First-principles data

Q: What does OFR2 give for lutetium molybdenum silicide (LuMo2Si2) (No. 139)?
A: The calculated band gap Eg is 0.00 eV.

Task: estimate the r²SCAN result for NbVMoO8 (Cm).
Answer: ΔEf -2.43 eV per atom

Q: What does optB86b-vdW give for iron manganese boride (Fe3MnB2) (No. 42)?
A: The D(E) averaged from about 0.2 eV below to about 0.2 eV above EF is 0.850 states/eV per atom, the spin polarization near the Fermi level is -10.93 % and the maximum atom-resolved spin moment is 1.944 μ_B.

Q: What does MACE-MPA-0 (machine-learned potential) give for AgCuAl3 intermetallic (No. 107) (remark: without LO-TO splitting)?
A: The highest Γ-point phonon frequency is 237 cm^-1.

Q: What does PBEsol give for Y4RuCu3 intermetallic (No. 123)?
A: The D(E) averaged from about 0.2 eV below to about 0.2 eV above EF is 0.654 states/eV per atom, the modulus of rigidity (Hill average) is 39.40 GPa, the Young's modulus (Voigt–Reuss–Hill average) is 102.6 GPa, the elastic stiffness coefficient c11 is 146.6 GPa, the elastic stiffness coefficient c12 is 57.39 GPa and the elastic stiffness coefficient c13 is 60.39 GPa.

Task: estimate the WC result for cadmium tin selenide (Cd3SnSe4) (No. 121).
Answer: volume per atom 30.1 Å³/atom

Q: What does r²SCAN give for PtZn2Cu4 (I4/mmm)?
A: The crystallographic density Dx is 9.880 g/cm3, the average nearest-neighbour interatomic distance is 2.521 Å, the unit cell dimension a is 5.042 Å, the c-axis lattice parameter is 7.668 Å and the mean Zn-site bond distance (CN = 10) is 2.599 Å.

Q: What does PET-MAD-S 1.6 (machine-learned potential) give for indium gallium aluminum antimonide (InGa2AlSb4) (No. 82) (+3% [110] uniaxial strain, lateral dimensions fixed)?
A: The lowest optical phonon frequency at Γ (imaginary shown as negative) is 54.82 cm^-1.

Task: estimate the PBEsol result for lithium thorium lead selenide (Li2ThPbSe4) (No. 10).
Answer: hole effective mass (harmonic mean over directions) 0.553 m₀, modulus of rigidity (Hill average) 19.86 GPa, Young's modulus (Voigt–Reuss–Hill average) 51.01 GPa, ν (Hill average) 0.284 and longitudinal wave velocity of the polycrystalline aggregate 3.178 km/s

Task: estimate the r2SCAN+rVV10 result for Cd3GeI8 (No. 166).
Answer: volume per atom 35.9 Å³/atom

Task: estimate the LDA result for L12 TaRh3 (-2.4% strain applied along the [001] axis) (remark: without LO-TO splitting).
Answer: highest Γ-point phonon frequency 240 cm^-1

Task: estimate the LDA result for cesium lithium indium chloride (Cs2LiInCl6) (No. 164).
Answer: ε∞ (isotropic average) 2.961, directionally averaged long-wavelength refractive index 1.721 and linear birefringence (e-ray index minus o-ray index) 0.011

Q: What does HISS give for strontium titanium fluoride (SrTiF6) (No. 166) (biaxially strained by -0.75% in the (0001) plane)?
A: The calculated band gap Eg is 7.56 eV.

Q: What does MACE-MPA-0 (machine-learned potential) give for barium iridium palladium oxide (BaIrPdO6) (No. 149) (biaxially strained by -0.8% in the (0001) plane)?
A: The strain energy per atom is 1.049 meV/atom and the average in-plane stress (tensile positive) is -1.332 GPa.

When MgZnO2 (alloy, P63mc) is measured, the band gap is 4.5 eV (film).
Q: What does TPSS give for MgZnO2 (P-6m2) (+2% biaxial strain in the (10-10) plane)?
A: The calculated band gap Eg is 1.34 eV.

Task: estimate the HSE06 result for Ta2Li intermetallic (No. 11) (remark: without LO-TO splitting).
Answer: highest Γ-point phonon frequency 387 cm^-1

Q: What does HISS give for LuIn2Te2S2 (No. 8)?
A: The calculated band gap Eg is 0.00 eV.

Q: What does r²SCAN give for Ga3PSb2 (No. 119) (at a pressure of 1.5 GPa)?
A: The ΔV/V0 is -2.276 %.

Q: What does SevenNet-l3i5 (machine-learned potential) give for AgSbF4 (No. 123)?
A: The lowest optical phonon frequency at Γ (imaginary shown as negative) is -196.0 cm^-1.

Q: What does PBEsol give for Lu2SiS (R-3m) (remark: without LO-TO splitting)?
A: The highest Γ-point phonon frequency is 345 cm^-1.

Task: estimate the PBE0 result for Cu2NiSiO4 (No. 10) (+1.6% strain applied along the [001] axis) (remark: without LO-TO splitting).
Answer: highest Γ-point phonon frequency 788 cm^-1

Task: estimate the r2SCAN+D3(BJ) result for yttrium carbide (Y5C) (No. 166).
Answer: ΔEf -0.20 eV per atom

Task: estimate the rVV10 result for Au2N2C2SO (No. 6).
Answer: volume per atom 18.1 Å³/atom

Task: estimate the LAK result for ZnScGaSe2STe (No. 1).
Answer: electron effective mass m* 0.80 m₀

Q: What does r²SCAN give for PTe (No. 139)?
A: The ΔEf is 0.29 eV per atom.

Q: What does HSE12 give for ordered Hf2Ge0.5Si0.5 (No. 97)?
A: The calculated band gap Eg is 0.00 eV.

Task: estimate the r²SCAN result for Ba2SnOS3 (No. 71).
Answer: calculated minimum direct energy gap 1.066 eV

Experimentally, unstrained TiSi2 (Fddd) has a volume of 14.14 Å³/atom (diffraction).
Q: What does SCAN+rVV10 give for C54 TiSi2 (No. 70) (+1.2% strain applied along the [001] axis)?
A: The volume per atom is 14.1 Å³/atom.

Q: What does WC give for wurtzite BeO (-0.75% strain applied along the [0001] axis)?
A: The strain energy per atom is 0.602 meV/atom and the tension-positive uniaxial stress is -3.330 GPa.

Q: What does r²SCAN give for Mg2Zn2S3Se (No. 6) (-0.8% strain applied along the [010] axis)?
A: The lowest optical phonon frequency at Γ (imaginary shown as negative) is 66.43 cm^-1, the ε∞ (isotropic average) is 4.700 and the directionally averaged long-wavelength refractive index is 2.168.

Task: estimate the HSE06 result for Mg2Rh intermetallic (No. 140).
Answer: calculated band gap Eg 0.00 eV

Task: estimate the PBEsol result for ordered Mg0.4Cd0.6Se (No. 166) (+1.8% [1-100]/[11-20] shear strain) (remark: without LO-TO splitting).
Answer: highest Γ-point phonon frequency 293 cm^-1